Q: What does HSE06+D3(BJ) give for HSbS2 (C2/m) (+2.4% biaxial strain in the (010) plane)?
A: The volume is 20.5 Å³/atom.

Task: estimate the r2SCAN+D3(BJ) result for MgSnBr<sub>6</sub> (#148) ((0001) in-plane biaxial strain of -1.5%).
Answer: volume 27.5 Å³/atom

Q: What does r2SCAN give for Cd2GeSiN4 (I-4)?
A: The volume is 12.4 Å³/atom.

Task: estimate the PET-MAD-S 1.6+D3(BJ) (machine-learned potential) result for C<sub>2</sub>I<sub>4</sub>S<sub>2</sub> (#14).
Answer: volume 30.8 Å³/atom

Q: What does r2SCAN+D3(BJ) give for V<sub>3</sub>S<sub>3</sub>SeTe<sub>2</sub> (#8)?
A: The volume is 20.8 Å³/atom.

Task: estimate the PBEsol result for Mo<sub>3</sub>Cu (#10).
Answer: volume 14.5 Å³/atom

Task: estimate the MS-B86bl result for MoIrPt8 (P4/m).
Answer: volume 14.8 Å³/atom

Q: What does SG4 give for MgLaScIn (F-43m)?
A: The volume is 25.7 Å³/atom.

Task: estimate the PBEsol result for LaPtGeN (#129).
Answer: volume 17.2 Å³/atom

Task: estimate the r2SCAN result for AgZn2InS4 (I-42m).
Answer: volume 21.9 Å³/atom

Q: What does vdW-DF2 give for La<sub>2</sub>Ga<sub>2</sub>TeSe<sub>3</sub> (#6)?
A: The volume is 29.8 Å³/atom.

Task: estimate the PET-MAD-S 1.6 (machine-learned potential) result for CsK<sub>4</sub>H<sub>5</sub> (#12).
Answer: volume 24.4 Å³/atom

Q: What does r2SCAN+D3(BJ) give for SrBi<sub>2</sub>O<sub>4</sub> (#12) ((100) in-plane biaxial strain of -0.75%)?
A: The volume is 17.7 Å³/atom.

Q: What does PBEsol give for 4H hexagonal Ag (under uniaxial strain of -2.4% in the [11-20] direction)?
A: The volume is 16.6 Å³/atom.
As measured, unstrained Ag (P63/mmc) has a volume of 18.04 Å³/atom (diffraction).

Q: What does optB88-vdW give for half-Heusler TiCoSb (under uniaxial strain of -3% in the [110] direction)?
A: The volume is 16.8 Å³/atom.

Q: What does HISS give for Ag<sub>2</sub>ZnPbTe<sub>4</sub> (#121) (at a pressure of 4 GPa)?
A: The volume is 30.2 Å³/atom.

Task: estimate the rev-vdW-DF2 result for MgNiCuSn (F-43m).
Answer: volume 15.2 Å³/atom

Task: estimate the WC result for rock salt ZnO.
Answer: volume 9.7 Å³/atom
Experimentally, ZnO (P63mc) has a volume of 11.90 Å³/atom (293 K, diffraction).

Q: What does HSE12s give for dhcp Pd (#194) (under uniaxial strain of +1.6% in the [11-20] direction)?
A: The volume is 14.8 Å³/atom.
In the lab, unstrained Pd (Fm-3m) shows a volume of 14.75 Å³/atom (diffraction).

Task: estimate the r2SCAN+D3(BJ) result for In<sub>2</sub>SeS (#8) (under uniaxial strain of +2% in the [010] direction).
Answer: volume 25.4 Å³/atom

Task: estimate the HSE06+D3 result for PdSe<sub>2</sub>Br<sub>2</sub>Cl<sub>4</sub> (#2) (at a pressure of 6 GPa).
Answer: volume 22.7 Å³/atom

Task: estimate the optPBE-vdW result for Ba3Hf3Sb2P4 (P-1).
Answer: volume 27.3 Å³/atom

Q: What does PET-OMat-S (machine-learned potential) give for TiNb<sub>2</sub> (#139)?
A: The volume is 17.9 Å³/atom.

Task: estimate the PBEsol result for LuNiZn<sub>4</sub> (#187).
Answer: volume 15.1 Å³/atom

Q: What does r2SCAN give for V<sub>2</sub>CuC (#166)?
A: The volume is 11.3 Å³/atom.

Task: estimate the MACE-MPA-0 (machine-learned potential) result for fct CoPt (under uniaxial strain of +1.2% in the [110] direction).
Answer: volume 13.6 Å³/atom
As measured, unstrained CoPt (P4/mmm) has a volume of 13.34 Å³/atom (diffraction).

Q: What does PBEsol give for Mg3HgSe2Te2 (R3m)?
A: The volume is 30.0 Å³/atom.

Task: estimate the HSE12s result for Cs<sub>2</sub>RbTlF<sub>4</sub> (#10).
Answer: volume 24.8 Å³/atom

Task: estimate the HSE06 result for TaTiMo<sub>10</sub> (#2).
Answer: volume 15.6 Å³/atom

Q: What does r2SCAN give for Mg2BeHgZn2TeS5 (P1)?
A: The volume is 21.9 Å³/atom.

Task: estimate the r2SCAN+D3(BJ) result for 1T-HfS<sub>2</sub> (#164) (under uniaxial strain of +1% in the [1-100] direction).
Answer: volume 22.3 Å³/atom

Q: What does HISS give for LiZn<sub>2</sub>GaSe<sub>4</sub> (#121)?
A: The volume is 22.8 Å³/atom.